DFT (r2SCAN) gives monoclinic BaSe2S (No. 4) (temperature: 300) a lattice thermal conductivity κ_L in the c direction at room temperature from the phonon BTE with the r2SCAN functional of 1.21 W/m-K.

DFT (r2SCAN) predicts that orthorhombic CdLu2O4 (No. 62) (temperature: 300) has a lattice thermal conductivity κ_L in the c direction at room temperature from the phonon BTE with the r2SCAN functional of 0.92 W/m-K.

DFT (r2SCAN) predicts that orthorhombic BeZn2MgO4 (No. 31) (temperature: 300) has a lattice thermal conductivity κ_L in the c direction at room temperature from the phonon BTE with the r2SCAN functional of 22.10 W/m-K.

DFT (r2SCAN) gives HfSnO4 (P2/c) (temperature: 300) a lattice thermal conductivity κ_L in the c direction at room temperature from the phonon BTE with the r2SCAN functional of 17.95 W/m-K and a r2SCAN gain in phonon thermal conductivity at room temperature with all elements monoisotopic of 1.12 %.

r2SCAN+rVV10 gives wurtzite InP (P63mc) (temperature: 300, grain: 2) a lattice thermal conductivity κ_L in the c direction at room temperature from the phonon BTE with the r2SCAN functional of 59.84 W/m-K. Experiment gives InP (phase not stated) a thermal conductivity of 0.68 W/(cm K) (polycrystal, 298 K, n-type, n = 6.3e16 cm-3 at 77 K).

r2SCAN+rVV10 gives monoclinic CdBi4Se7 (No. 11) (temperature: 300) a lattice thermal conductivity κ_L in the c direction at room temperature from the phonon BTE with the r2SCAN functional of 0.49 W/m-K.

DFT (r2SCAN) gives monoclinic HgTeO4 (No. 15) (temperature: 300) a lattice thermal conductivity κ_L in the c direction at room temperature from the phonon BTE with the r2SCAN functional of 8.03 W/m-K.

DFT (r2SCAN) predicts that tetragonal BeZn3S4 (No. 121) (temperature: 300, grain: 20) has a lattice thermal conductivity κ_L in the c direction at room temperature from the phonon BTE with the r2SCAN functional of 19.65 W/m-K.

DFT (r2SCAN) predicts that cristobalite-type germania (No. 92) (temperature: 300, grain: 1) has a lattice thermal conductivity κ_L in the c direction at room temperature from the phonon BTE with the r2SCAN functional of 8.87 W/m-K. In experiments on GeO2 (P42/mnm), the thermal conductivity is 52.9 W/(m K) (film, 1100 nm, along c, 300 K, time-domain thermoreflectance).

r2SCAN+rVV10 gives orthorhombic GaLiTeS (No. 33) (temperature: 300) a lattice thermal conductivity κ_L in the c direction at room temperature from the phonon BTE with the r2SCAN functional of 5.12 W/m-K.

DFT (r2SCAN) predicts that SrZn2O3 (Cmc21) (temperature: 300) has a lattice thermal conductivity κ_L in the c direction at room temperature from the phonon BTE with the r2SCAN functional of 5.28 W/m-K.

DFT (r2SCAN) gives monoclinic sodium zinc orthosilicate (No. 7) (temperature: 300) a lattice thermal conductivity κ_L in the c direction at room temperature from the phonon BTE with the r2SCAN functional of 6.23 W/m-K.

DFT (r2SCAN) gives monoclinic In2Mg3Se6 (No. 12) (temperature: 300) a lattice thermal conductivity κ_L in the c direction at room temperature from the phonon BTE with the r2SCAN functional of 1.35 W/m-K.

r2SCAN+rVV10 predicts that orthorhombic Au2BaGeSe4 (No. 20) (temperature: 300) has a lattice thermal conductivity κ_L in the c direction at room temperature from the phonon BTE with the r2SCAN functional of 0.62 W/m-K.

DFT (r2SCAN) predicts that PtSnO4 (P2/m) (temperature: 300) has a lattice thermal conductivity κ_L in the c direction at room temperature from the phonon BTE with the r2SCAN functional of 22.28 W/m-K.

DFT (r2SCAN) gives orthorhombic Al2ZnGeN4 (No. 31) (temperature: 300) a lattice thermal conductivity κ_L in the c direction at room temperature from the phonon BTE with the r2SCAN functional of 73.34 W/m-K.